Simulation summary

formula	symmetry	case	functional	remark	result	expt.
Cu$_6$AlSi	Pmm2, orthorhombic	-	GGA-PBEsol	-	e-ph-limited resistivity at 300 K, minimised over current direction 4.29 uOhm cm; resistivity anisotropy ρ$_{max}$/ρ$_{min}$ 1.85; ρ$_{ph}$(77 K) from Ziman's resistivity formula 0.84 uOhm cm; phonon-limited temperature coefficient of resistivity α (300 K) 0.372 % per K; Drude scattering time τ at 300 K 15.7 fs; DFT-PBEsol intraband plasma frequency 7.19 eV	-
Bi$_2$O$_3$	I$\bar{4}$3m, cubic	-	HSE	-	calculated minimum direct band gap 0.99 eV	Bi2O3 (β, tetragonal, P-421c): band gap 2.58 eV
alpha-V$_2$O$_5$	Pmmn, orthorhombic	-	r²SCAN+rVV10	-	V/N 12.3 A^3/atom	volume 12.65 Å³/atom (diffraction)
VO2F	Cmcm	-	r²SCAN+rVV10	-	magnetic moment 0.00 μB per atom	-
Rh$_{13}$Ag$_3$In$_{14}$	P4/mmm, tetragonal	-	r²SCAN, with independent particles	-	k$_{film}$(193 nm) 1.87; real part of the film's complex refractive index at 193 nm 2.35; thickness for OD 3 at 193 nm 56 nm	-
NaNiIO6	P312	(11-21) surface, no spin	r²SCAN+U	may be polar	surface energy 1.06 J/m²	-
LiC$_6$	P6/mmm, hexagonal	-	r²SCAN+rVV10, at 300 K with vibrations	-	V(300 K) from r2SCAN with phonon contributions 8.51 A^3/atom	-
Na$_2$TaNbO$_4$	P$\bar{6}$m2, hexagonal	temperature: 300, mass of: Ta, mass: 92.9	Boltzmann equation in PET-MAD, on a structure that the potential relaxed and DFT didn't, with Ta's mass set to 92.9	-	off-diagonal share of the phonon thermal conductivity at 300 K (BTE, machine-learned force field, mass of one atomic species changed) 0.46 %; four-phonon scattering fraction for heat-carrying phonons at 300 K (BTE, MLIP, one element's mass changed) 7.0 %; mean free path above which phonons carry half of the heat at 300 K (Boltzmann transport equation, machine-learned potential, altered mass for one element) 48.0 nm; a-axis lattice thermal conductivity at 300 K (BTE, machine-learned potential, atomic mass of one element modified) 40.73 W/m·K; lattice thermal conductivity along the b axis at 300 K from the Boltzmann transport equation using a machine-learning potential with the atomic mass of one element changed 40.73 W/m·K; MLIP-based κ$_{ph}$ parallel to c at 300 K from the Peierls–Boltzmann equation, with one element assigned a different atomic mass 9.90 W/m·K	-
IrTe$_2$	C2/m, monoclinic	-	vdW-DF-cx	-	V/N 23.9 A^3/atom	IrTe2 (C2): volume 23.77 Å³/atom (100 K, diffraction)
HfAlCN	P3m1	(01-11) surface	r²SCAN	may be polar	surface energy 2.09 J/m²	-
La2Sn2O5S2	I4/mmm	temperature: 300	Boltzmann equation in r²SCAN	-	average relative linewidth ⟨Γ/ω⟩ at 300 K from the r2SCAN phonon Boltzmann equation 9.90 %	-
K$_2$AsP	P2$_1$2$_1$2$_1$, orthorhombic	-	r²SCAN+rVV10	-	mean refractive index change per unit pressure 0.91 10⁻³ per GPa; largest stress-optical coefficient 88.23 per TPa; maximum acousto-optic figure of merit M$_2$ for longitudinal waves 163.70 10⁻¹⁵ s³/kg; max. Brillouin FOM (n⁷p²/ρv) 622 10⁻⁹ m² s/kg	-
ScMgB$_4$	Pmma, orthorhombic	spin-orbit: if heavy	phonons alone in r²SCAN, at 300 K	-	electron-phonon resistivity ρ$_e$-ph at T = 300 K 11.43 uOhm cm; electron MFP at 300 K (r²SCAN, incl. SOC correction if any) 19.6 nm	-
CuBe$_2$BS$_4$	I$\bar{4}$2m, tetragonal	(110) surface plane	r²SCAN+rVV10	-	surface energy 0.76 J/m²	-
KLuMg6S8	R-3m	-	r²SCAN	-	V/N 23.3 A^3/atom	-
LiSc$_3$S$_4$	R$\bar{3}$m, rhombohedral	(01$\bar{1}$8) surface plane	r²SCAN+rVV10	-	surface energy 0.72 J/m²	-
Ni$_3$O$_4$	Cmmm, orthorhombic	-	Boltzmann equation in r²SCAN+U	without scattering by spins	maximum-to-minimum directional phonon thermal conductivity ratio at 300 K from r²SCAN+U 2; smallest principal value of the r2SCAN+U lattice thermal conductivity tensor at 300 K 17.4 W/m·K; average lattice thermal conductivity at 300 K from the Boltzmann transport equation with r2SCAN+U 23.74 W/m·K	-
Cs4NiPdSbP3	Imm2	-	DD-RSH-CAM with spin-orbit coupling	-	calculated bandgap difference (lowest direct − fundamental, DD-RSH-CAM) 0.29 eV	-
Cu2ZnSnTe2Se2	C2	(31-1) surface	r²SCAN+rVV10	-	surface energy 0.52 J/m²	-
Y$_3$CP	C2/m, monoclinic	-	r²SCAN	-	shear modulus 47 GPa; E 116 GPa	-
NaZnBr$_3$	R$\bar{3}$, rhombohedral	-	r²SCAN	-	magnetic moment 0.00 μB per atom	-
LuCuO2	P63/mmc	(10-10) surface	r²SCAN	-	ionisation energy 4.88 eV	-
Cu$_5$Te$_4$	Pmm2, orthorhombic	start: r²SCAN	G0W0 from r²SCAN	-	excited-electron lifetime at 2 eV from one-shot GW 17.1 fs; inelastic mean free path (IMFP) of 2 eV electrons from G₀W₀ 7.4 nm; quasihole lifetime at 2 eV from one-shot GW 4.3 fs; inelastic scattering length of holes at 2 eV in the G0W0 approximation 0.6 nm; inelastic mean free path (IMFP) of 5 eV electrons from G₀W₀ 1.2 nm	-
BeAlCrSe$_4$	Imma, orthorhombic	(001) surface plane	r²SCAN	-	ionisation energy 5.60 eV	-
CaBi$_3$O$_6$	R$\bar{3}$, rhombohedral	-	r²SCAN	-	reflectance difference between polarizations at 633 nm 6 points; average interband ε$_2$ from 800 to 2500 nm 1.1; ⟨σ$_{abs}$⟩/V over the 700–1350 nm band for a small sphere in H₂O 12.7 μm² per μm³; ⟨σ$_{abs}$⟩/V over the 400–700 nm band for a small sphere in H₂O 5.5 μm² per μm³	-
FeCo$_5$Ga$_4$	P4/mmm, tetragonal	-	r²SCAN, from the optical spectrum	-	Drude plasma frequency 4.28 eV	-
Tl4Ge8S3	R-3m	-	a photodiode's simulation (drift-diffusion, with HSE06's gap and carriers and r²SCAN+rVV10's spectrum)	-	photodetector bandwidth 13.02 GHz; efficiency-bandwidth product 13.00 GHz; J$_{sat}$ 1154.1 A/cm²; quantum efficiency η at λ = 850 nm 100 %	-
SiP	R-3c	carriers: electrons	HSE	-	m$_e$* (HSE06, lightest direction) 0.24 m0; assured conduction-band density of states effective mass at the HSE06 level 3.58 m0; electron complexity factor (HSE06) 30.4; assured electron complexity factor (HSE06) 30.4; HSE06 minimum direct CB1–CB2 splitting near the CBM 0.00 eV; smallest vertical energy difference, up to 5 eV, between the electron band and the next band near the conduction band edge in HSE06 0.00 eV	-
HoV$_6$Sn$_6$	P6/mmm, hexagonal	(0001) surface plane	r²SCAN	-	surface energy 1.39 J/m²	-
Fe$_{14}$GaAl	Cmmm, orthorhombic	-	r²SCAN	-	calculated density 7.65 g cm⁻³; energy above the convex hull of competing phases 23 meV per atom; cohesive energy (E$_{coh}$) 4.55 eV/atom; density of states at the Fermi level 0.54 per eV per atom	-
Sr$_4$TiTa$_3$O$_{12}$	Im$\bar{3}$m, cubic	(321) surface plane	r²SCAN	-	surface energy 1.44 J/m²	-
WSiC$_2$	P6$_3$mc, hexagonal	-	r²SCAN	-	bulk modulus B$_0$ 293 GPa	-